Simulation summary

Formula	Symmetry	lab value	Theory	V_MLIP (MLIP-relaxed geometry, not DFT-relaxed) [Å³ per atom]	MLIP formation energy (MLIP-relaxed structure, no DFT relaxation) [eV per atom]	MLP-predicted formation energy with respect to competing phases for a structure relaxed by the MLP only, without DFT [meV per atom]
GeO7S2	P2_1	-	a learned potential, on a structure that the potential relaxed and DFT didn't	13.27	-1.360	112
sodium orthoborate	P2_1/m	Na3BO3 (P21/c): volume = 12.18 Å³/atom (diffraction)	a learned potential, on a structure that the potential relaxed and DFT didn't	11.95	-2.188	42
Co2GaGeLi2	P3m1	-	a learned potential, on a structure that the potential relaxed and DFT didn't	11.98	-0.219	89
MnAs2Se4	R-3m	-	a learned potential, on a structure that the potential relaxed and DFT didn't	22.04	-0.331	42